Calculated properties

When Bi1 Sb1 in F-43m is calculated with r2SCAN+rVV10, the mean density of states in a window of roughly ±0.2 eV centred on E_F is 0.465 states/eV per atom and the avg. Fermi velocity v_F is 5.368 10⁵ m/s.

We ran PBE on hexagonal WO3 in P6/mmm and found that its mean atomic volume is 15 A^3/atom. Experimentally, it has a volume of 14.99 Å³/atom (diffraction).

We ran PBEsol on Cu2ScGaO4 in P-3m1 and found that its elastic tensor component C44 is 22.89 GPa, its Poisson's ratio (Voigt–Reuss–Hill average) is 0.353, its v_L (polycrystal) is 6.401 km s⁻¹, its transverse elastic wave velocity in the polycrystal is 3.053 km s⁻¹ and its Θ_D (elastic) is 449.1 K.

We ran PBEsol on Co1 Fe1 O2 in P2/m and found that its net magnetic moment μ is 0.0 μ_B/atom.